Compound	Space group	Case	observed	Functional	Remark	Result
zinc-blende Si0.5Ge0.5	-	interstitial zirconium diffusion, an ordered alloy, path: the lowest for long-range travel, charge 0	-	HSE06	not checked against measurements	migration barrier Em 2.12 eV; migration volume ΔVm = ∂Em/∂P 11.9 Å^3; strain derivative of the migration barrier for biaxial strain in the (001) plane (tensile positive), minimum over orientations -136 meV/%; strain derivative of the migration barrier for biaxial strain in the (001) plane (tensile positive), maximum over orientations -50 meV/%; min. dE_m/dε over orientations (uniaxial stress ∥ [110], tensile ε > 0) -119 meV/%; (∂Em/∂ε)_max over orientations, uniaxial stress along [110], tension positive 45 meV/%
Ge-H scission by OH⁻ (aq., Ge(SiH3)(OH)2-H cluster for SiGe)	-	with 3 extra explicit water molecules and 1 M etchant, via an associative route	-	LC-ωPBE-D3(BJ)/SMD//B3LYP-D4	this method missed its lab check	complexation free energy at 25 °C (reactant complex minus separated reactants) 20.4 kJ mol⁻¹; ΔG at 25 °C from the separated reactants to the first transition state (Ge–O bond formation with hydrogen transfer) 33.7 kJ mol⁻¹; ΔG(INT1, adduct) at 25 °C relative to separated reactants 31.8 kJ mol⁻¹; Gibbs free energy of TS2 (Ge–H bond cleavage) relative to the separated reactants at 25 °C 96.1 kJ mol⁻¹; G(INT2) − G(separated reactants) at 25 °C (bond broken, new group on the center) 89.5 kJ mol⁻¹; G(TS3, H transfer) − G(isolated reactants) at 25 °C 94.1 kJ mol⁻¹
4-formula-unit perovskite SrTiO3 cell containing 2 Y in place of Sr and 1 vacant Sr site	-	most stable configuration found, stress-free, Pm symmetry, pseudocubic setting (a ≤ b ≤ c)	-	PBEsol	the same calculation in PBEsol on the r2SCAN+rVV10 structure missed its lab check	ε∞ along a 5.76; ε^∞_bb 5.83; optical-frequency dielectric constant for E ∥ c 6.14
reaction 50/3 CuAl2(s) + [Cu(Me-amd)]2(g) → 8/3 Al4C3(s) + 56/3 CuAl(s) + 4 AlN(s) + 9 H2(g)	-	Me-amd: N,N'-dimethylacetamidinate	-	rev-vdW-DF2	this method missed its lab check, putting depositions too far uphill	reaction energy (electronic) -14.93 eV; ΔrG at 200 °C, pi = 1 bar for every gas -19.99 eV; ΔrG at 300 °C, pi = 1 bar for every gas -20.60 eV; ΔrG at 400 °C, pi = 1 bar for every gas -21.22 eV
PtAl	P213	free-standing 0.95 nm diameter [100] nanowire, 24 atoms per repeat, as Al12Pt12	-	r2SCAN	not checked against measurements	E − E_bulk per atom at 0 K 0.734 eV atom⁻¹; excess energy normalized by the nominal surface area at 0 K 1.93 J/m²
(111) face of bare copper	-	ordered monolayer of the thiol C6HF5S (R-SH → RS* + ½ H2, R = pentafluorophenyl), 2.6 molecules/nm², 1 per cell	-	rev-vdW-DF2	not checked against measurements; without the metal adatoms that real thiolates bind	monolayer formation energy per molecule from the uncoated substrate and the vapor (negative values favorable) -1.31 eV; ΔE_rxn per unit area (vs uncoated surface + gas, negative if exothermic) -3.4 eV/nm²
gas-phase reaction Al(CF3)3 → Al(CF3)2 + CF3	-	-	-	a collision-limit estimate on ωB97M(2)//PBE0-D3(BJ)	not checked against measurements	upper bound on log10(k∞/s⁻¹) at 200 °C -15.2; upper bound on log10(k∞/s⁻¹) at 300 °C -9.1; upper bound on log10(k∞/s⁻¹) at 400 °C -4.8
amorphous TiO2 surface bearing 4.1 OH groups per nm²	-	reaction [C4H9S]* + TiCl4 → Cl* + [C4H9S]TiCl3 at a full inhibitor layer of butanethiol (bound by BuSH + OH* → C4H9S* + H2O; 2.7 per nm²), less one molecule per cell,, 1.46 nm² of surface per supercell	-	HSE06-D3(BJ)//r2SCAN+rVV10	not checked against measurements; one patch of a glass that a learned potential made	E(separated products) − E(separated reactants) 0.33 eV
baddeleyite (ZrO2)	-	zirconium-site vacancy, spin-polarized, total moment 1 μB at charge state -3 and 0 μB at charge state -4	-	HSE06 + one-dimensional multiphonon theory	one charge is never the lowest (negative U); the carrier changes its orbital on the way; the host also self-traps holes; from an extrapolated curve; near or past the s-wave limit, so it only shows fast capture; such values missed their lab check badly, and real capture can be far faster	direct multiphonon-emission cross section for valence-band hole capture at 300 K, q = -4 7.1e-14 cm²; direct multiphonon-emission cross section for valence-band hole capture at 150 K, q = -4 1.3e-13 cm²; direct multiphonon-emission cross section for valence-band hole capture at 450 K, q = -4 5e-14 cm²; direct multiphonon rate coefficient for hole capture at T = 300 K into the defect with initial charge q = -4 4.6e-07 cm³/s; Ea(σp) near 300 K, q = -4 before capture -0.02 eV
amorphous GaZnO_x (Ga/Zn = 2/1)	-	Ga atom (bonded to 4 O at 1.79 to 1.90 Å), sample 1, generated by quenching, no defect introduced	-	r2SCAN	such values missed their lab check; a learned potential made the glass	⁷¹Ga quadrupolar coupling constant C_Q -20.2 MHz; quadrupolar asymmetry 0.82
melt-quenched amorphous InGaZnO4 (quench rate 270 K/ps)	-	O atom (bonded to 2 In and 1 Ga; 3.76 Å from the defect) at an O vacancy (charge +2; the missing O was bonded to 2 In, 1 Ga and 1 Zn; nearest metals In at 2.3 Å, Zn at 2.5 Å, In at 3.0 Å, Ga at 3.3 Å and Ga at 3.4 Å)	-	HSE06 on r2SCAN geometries	such values missed their lab check; a learned potential made the glass; includes a lasting rearrangement of the glass	C_Q(¹⁷O) 5.40 MHz
α-quartz SiO2	-	interstitial nitrogen atom, M_tot = 1 μ_B at q = -2, M_tot = 0 μ_B at q = -3, metastable state at q = -2	-	r2SCAN	one charge is never the lowest (negative U); an unsure charge correction	mass-weighted displacement ΔQ between charge states -2 and -3 8.46 amu^½ Å; maximum ionic displacement between the -2 and -3 charge states 0.70 angstrom
binding of the C3H6NO2⁻ anion to [Co(H2O)6]²⁺ yielding [Co(C3H6NO2)(H2O)4]⁺ + 2 H2O in water	-	ligand, in any protonation state: L-alaninate	-	LC-ωPBE-D3(BJ)/SMD//B3LYP-D4 with no outer waters	the same calculation in ωB97M-V/SMD missed its lab check; the method's mean absolute error on like measurements is 8.8 log units	log10 of the stability constant at 25 °C 15.2
amorphous phase of In-Ga-Zn-O with 1:2:1 cation stoichiometry	-	Ga atom (bonded to 4 O; 2.23 Å from the defect) at interstitial H (charge -1; as H on metal; nearest metals In at 1.8 Å, Ga at 2.2 Å, Ga at 2.7 Å, Zn at 3.1 Å and In at 3.1 Å)	-	HSE06 on r2SCAN geometries	such values missed their lab check; a learned potential made the glass; usually not the lowest form at this charge	⁷¹Ga quadrupolar coupling constant C_Q 18.1 MHz
YAG (Y3Al5O12)	Ia-3d	phosphorus substitutional on oxygen, under the most favourable growth conditions for the dopant, Δμ_P = -0.05 eV and Δμ_O = -4.25 eV relative to the elemental phases	-	r2SCAN with HSE06 band edges	an unsure finite-size correction; not checked against measurements	E_form at the VBM (q = +5) -9.46 eV; E_form at the VBM (q = +4) -7.00 eV; E_form at the VBM (q = +3) -4.58 eV
a-Si3N4 with 4.3 NH2/nm² and 4.3 NH/nm²	-	tetrakis(dimethylamido)hafnium adsorbed on a full inhibitor layer of hexafluoroacetylacetone (enol) (bound by Hhfac + NH2* → C5HO2F6* + NH3; 1.7 per nm²), 1.16 nm² of surface per supercell	-	transition-state theory on r2SCAN+rVV10	not checked against measurements; one patch of a glass that a learned potential made; the slab has a lower form; with estimated vibrations	Ea(molecular desorption, 250 °C) in the Arrhenius rate law 0.64 eV; lg(A/s⁻¹) for desorption of the undissociated molecule, T = 250 °C 19.1; decadic logarithm of the molecular desorption rate constant in s⁻¹ at 150 °C 11.4; decadic logarithm of the molecular desorption rate constant in s⁻¹ at 250 °C 12.9
ScGe	Cmcm	-	a = 4.007, b = 10.06, c = 3.762 Å (powder, diffraction, on the paper's own axes)	r2SCAN	-	length of lattice vector a 4.0125 angstrom; cell parameter along the b axis 10.0843 angstrom; cell parameter along the c axis 3.7679 angstrom
amorphous In-Ga-Zn oxide (In:Ga:Zn = 1:1:2)	-	In atom (bonded to 5 O at 2.04 to 2.20 Å) (the lower in coupling of 2 such), defect-free, quenched sample 5	-	r2SCAN	such values missed their lab check, which had only other elements; a learned potential made the glass	nuclear quadrupole interaction constant C_Q(¹¹⁵In) -227 MHz; quadrupolar asymmetry 0.84
CH3NHCHCH2 adsorbed on Co(0001)	-	-	-	detailed balance with unit sticking on optB88-vdW//rev-vdW-DF2	the same calculation in rev-vdW-DF2 missed its lab check on binding energies	log10 of the desorption rate constant in s⁻¹ at 200 °C 3.7; log10 of the desorption rate constant in s⁻¹ at 300 °C 6.2; log10 of the desorption rate constant in s⁻¹ at 400 °C 8.0
Mo	Im-3m	(110)[001] shear loading, all other σij = 0	-	r2SCAN	-	lowest vibrational frequency of a small supercell strained 28% in shear (rigid translations removed, imaginary shown as negative) 2.52 THz
monoclinic HfO2	P21/c	F on O's site next to Sn on Hf's site, charge -1, on the O site with 3 Hf at 2.04 to 2.14 Å, atom: F with 2 Hf at 2.05 to 2.19 Å, 1 Sn at 2.38 Å and 2 O at 2.41 to 2.64 Å, part of the defect	-	r2SCAN ΔSCF	such values missed their lab check, which had only other elements	F 1s core-level binding energy shift relative to substitutional F on the O site in charge state +1 -1.17 eV; F 1s initial-state CLS vs. F_O (q = +1) -0.95 eV; final-state contribution to the F 1s core-level shift relative to F on the O site in charge state +1 -0.22 eV
appearance of O⁺ from gaseous IrO3 under electron impact (co-products: IrO2 + 2 e⁻)	-	-	-	r2SCAN-D4//ωB97X-D3(BJ)	not checked against measurements; the double hybrid and the other functionals disagree	0 K thermochemical threshold energy 18.75 eV
SiI4 adsorbed on bare C54-TiSi2(001)	-	coverage 0.64 per nm², intact	-	rev-vdW-DF2	may include a relaxation of the slab itself; partly dissociated, with a bond stretched by over 18%; the thin slab distorts; the surface is metastable, as it has a lower form; at best metastable, as a reacted form is lower in r2SCAN+rVV10; a bond of the surface opens	shortest I_ads–Ti_surf bond distance 2.76 angstrom
oxygen on nitrogen's site in a stack of monoclinic HfO2(010) sandwiched between TiN(001) electrodes	-	4.2 angstrom beneath interface no. 2 within the electrode, bonding partners 6 Ti, 9.4×10¹³ per square centimetre	-	PBEsol	one site in one model	Bader partial charge of O -1.40 e
gaseous MoCl4(NEtMe)⁺	-	singlet, cation of: tetrachloro(ethylmethylamido)molybdenum	-	ωB97X-D3(BJ)	the ion is at best metastable	Hirshfeld charge of the molybdenum atom 0.79 e; lowest Hirshfeld partial charge on any Cl atom -0.11 e; highest q_Hirshfeld among the Cl atoms -0.01 e; q_Hirshfeld(NEtMe) 0.43 e
HfO2 on SiO2/Si(001)	-	model's 3 O atoms bonded to two Hf and one Si in the amorphous SiO2 on the channel's lower face in a stack	-	PBEsol on HSE06 geometries	atoms' shifts narrowly missed their lab check; one small model of the interface; includes this model's interface dipole	mean O 1s core-electron binding energy (CEBE) shift in the initial-state picture, relative to the mean CEBE inside the amorphous SiO2 atop the channel 0.25 eV; min. initial-state O 1s CLS w.r.t. the average BE within a-SiO2 on the upper channel face 0.10 eV; initial-state shift of the oxygen 1s binding energy (highest value, relative to the mean inside the amorphous SiO2 on the channel's upper face) 0.43 eV
Zn in place of one Ta atom 4.2 Å below the Si-terminated TaSi2(10-12) surface	-	-	-	RPBE on rescaled rev-vdW-DF2 geometries	the same calculation in rev-vdW-DF2 missed its lab check on pure metals	Zn_Ta defect formation energy with chemical potentials from solid Zn and solid Ta 3.60 eV
4H-SiC	P6_3mc	defect pair of a carbon self-interstitial and a carbon self-interstitial, 4H polytype, charge +2, on the C site with 4 Si at 1.88 to 1.90 Å and the C site with 4 Si at 1.89 Å, atom: C with 2 C at 1.29 to 1.41 Å and 2 Si at 1.89 to 1.98 Å, part of the defect	-	r2SCAN ΔSCF	such values missed their lab check; less sure, as charge may have moved towards the hole	C 1s core-level shift with respect to the site-averaged pristine bulk value 2.57 eV; ΔEB(C 1s) due to final-state effects (vs. site-averaged C in the pristine host) -0.21 eV
H/Si(100) at a coverage of 3.4 nm⁻² (substrate initially bare with p(2×2) buckled dimers)	-	recoil ejection of SiH from the surface, 9.649 eV center-of-mass recoil of SiH along the outward normal, with its Si atom 1.39 Å below the highest atom and 3 Si-Si bonds to the substrate, cell area 1.18 nm², T = 0 K, one trajectory	-	r2SCAN molecular dynamics	-	maximum substrate atom displacement at the moment of SiH escape 1.45 angstrom
Pt(111)/w-Al0.67Sc0.33N(0001)/Pt(111) capacitor in short circuit	-	12 cation layers thick, ordered alloy with zigzag minority-cation chains, fcc Pt strained to match the film, abrupt interfaces, single domain, layers numbered from the interface the polarization points away from	-	r2SCAN+rVV10	not checked against measurements	mean net Bader charge on the cations of cation layer 1 2.23 e; mean net Bader charge on the cations of cation layer 2 2.23 e; mean net Bader charge on the cations of cation layer 3 2.23 e; mean net Bader charge on the cations of cation layer 4 2.23 e; mean net Bader charge on the cations of cation layer 5 2.23 e; mean net Bader charge on the cations of cation layer 6 2.23 e
reaction Ti(CH3CH(CH3)O)4(g) + 3/2 [Al(N(CH3)2)3]2(g) → Al3Ti(s) + 4 CH3C(CH3)O(g) + 9 CH3NCH2(g) + 13/2 H2(g)	-	-	-	ωB97M(2) with measured sublimation enthalpies and rev-vdW-DF2's formation energy of the solid	the same calculation in ωB97M-V missed its lab check	ΔH_rxn(298 K) 20.57 eV
tetragonal (P42/nmc) ZrO2 with Pb on 6.25% of the cation sites and compensating vacancies on 3.12% of the O sites	-	stress-free, one quasi-random Zr30Pb2O62 cell	-	r2SCAN+rVV10	not checked against measurements	calculated band-gap energy (counting any defect levels) 3.93 eV